Simulation summary

Ac2 Li1 O6 Ta1 [#148]
functional: PBE0
magnetic moment per atom: 0.0 Bohr magnetons per atom

NiP3 [Im-3], compare: mixture
functional: DFT (PBEsol)
PBEsol equilibrium volume: 14.47 A^3/atom
E_form at the PBEsol level: -0.409 eV per atom
observed: volume 14.92 Å³/atom (diffraction), formation enthalpy -39.318 kcal/mol (298 K)

Ag3 Ga1 Sc4 [#123], neutral gallium vacancy defect
functional: DFT (r2SCAN)
net moment change per monovacancy (ΔM_vac): 0.00 μB

Ga16 Lu6 Os6 Si1 [#225]
functional: DFT (r2SCAN)
calculated energy band gap: 0.0 eV

Zr5InB8Bi [P3m1]
functional: r2SCAN+rVV10
volume per atom: 13 A^3/atom

CuAl3TeS4 [C2]
functional: DFT (r2SCAN)
formation energy per atom: -1.0 eV per atom

Au2 Co1 Fe6 [#71]
functional: DFT (r2SCAN)
formation energy per atom: 0.0 eV per atom

C2 Ta1 Tc1 [#44]
functional: DFT (r2SCAN)
rigidity modulus: 229 GPa
elastic modulus: 562 GPa